compound & symmetry & system & method & result & measured \\
\hline
Cu3TmBa2O7 & Pmmm, No. 47 & wavelength: 555, thickness: 200 & PBEsol & smallest eigenvalue of the plasma frequency tensor 0.77 eV; ratio of the two largest principal plasma energies (smaller/larger) 0.75; reflectance (555 nm) 22 %; plasmonic figure of merit −ε′/ε″ at 555 nm 0.00; perceptual lightness L* 54; a* (redness/greenness) 4 & - \\
V$_3$B$_4$ & Immm, No. 71 & - & r2SCAN & line resistivity at 8 nm linewidth and 300 K (square cross-section, r2SCAN with any spin-orbit coupling correction) 18.4 μΩ·cm; electron Drude lifetime τ$_D$ at room temperature from r2SCAN, with spin–orbit correction if any 19.5 fs; Ziman resistivity ρ$_e$-ph at T = 77 K (r²SCAN plus SOC correction, if any) 0.37 μΩ·cm; plasma frequency (r2SCAN, with any SOC correction) 4.97 eV; (1/ρ)(dρ/dT) of the phonon-limited resistivity at room temperature in r2SCAN with any SOC correction 0.493 % per K; r2SCAN electrical resistivity anisotropy ratio (max/min, including any SOC correction) 1.31 & - \\
BaLa$_2$ZnO$_5$ & I4/mcm, No. 140 & - & r2SCAN & ε$_∞$ (r2SCAN) 4.45 & - \\
PbGeO$_3$ & R$\bar{3}$, No. 148 & - & AMSET without the carriers' screening of phonons (r2SCAN's bands fitted to HSE06's, with spin-orbit coupling) & μ$_e$ (AMSET, 900 K) 3 cm² V⁻¹ s⁻¹; AMSET power factor at 900 K and optimal electron doping 6.2 μW/(cm K²); thermoelectric power from AMSET for 10¹⁹ electrons/cm³ at 900 K -519 uV/K; peak n-type ZT at 900 K with an assumed lattice thermal conductivity 0.46; AMSET electron mobility along the second-best axis at 900 K 3 cm² V⁻¹ s⁻¹; intrinsic electron–polar-phonon scattering rate at 900 K 548.4 per ps & - \\
orthorhombic SmAlO$_3$ & - & - & r2SCAN & atomic volume 10.4 Å³/atom & volume 10.46 Å³/atom (diffraction) \\
ZnAlBS$_4$ & I$\bar{4}$, No. 82 & - & HSE06 & calculated energy gap 4.06 eV & - \\
Sc$_2$AsSe & R$\bar{3}$m, No. 166 & - & G0W0@r2SCAN & inelastic lifetime τ of 2 eV electrons in the G0W0 approximation 2.5 fs; λ$_{IMFP}$ of electrons at an energy of 2 eV (G0W0) 0.5 nm; λ$_{IMFP}$ of electrons at an energy of 5 eV (G0W0) 0.7 nm; τ$_h$ at 2 eV (G₀W₀) 17.1 fs; inelastic mean free path (IMFP) of 2 eV holes from G₀W₀ 6.6 nm & - \\
Er$_4$SiTe$_3$ & Cmmm, No. 65 & - & r2SCAN & ratio of the two largest principal plasma energies (smaller/larger) 0.87; integrated solar absorptance A$_{sol}$ of an optically flat surface 61 %; visible light transmittance of a film 10 nm thick 47 %; plasmonic figure of merit −ε′/ε″ at 300 nm 0.00; reflectance (300 nm) 32 %; reflectivity difference ΔR between polarisations at λ = 300 nm 2 points & - \\
Y$_6$MoO$_{12}$ & R$\bar{3}$, No. 148 & - & HSE06 & calculated lowest direct bandgap 3.91 eV; theoretical density 5.36 g/cc; E$_{compound}$ − E$_{competing}$ phases 5 meV per atom & - \\
Sc5Si6 & Cmmm & - & r2SCAN & line resistivity at 8 nm linewidth and 300 K (square cross-section, r2SCAN with any spin-orbit coupling correction) 19.1 μΩ·cm; Drude scattering time τ at room temperature 17.7 fs; Ziman resistivity ρ$_e$-ph at T = 77 K (r²SCAN plus SOC correction, if any) 2.35 μΩ·cm; Drude plasma frequency calculated with r2SCAN 3.33 eV; (1/ρ)(dρ/dT) of the phonon-limited resistivity at room temperature in r2SCAN with any SOC correction 0.404 % per K; r2SCAN electrical resistivity anisotropy ratio (max/min, including any SOC correction) 4.31 & - \\
RbNi$_4$As$_3$ & P4/mmm, No. 123 & - & PBEsol & net magnetization 0.00 Bohr magnetons per atom & - \\
Al$_2$GeS & I$\bar{4}$2d, No. 122 & (1 1 0)-oriented surface & r2SCAN+rVV10 & ionization potential 5.23 eV & - \\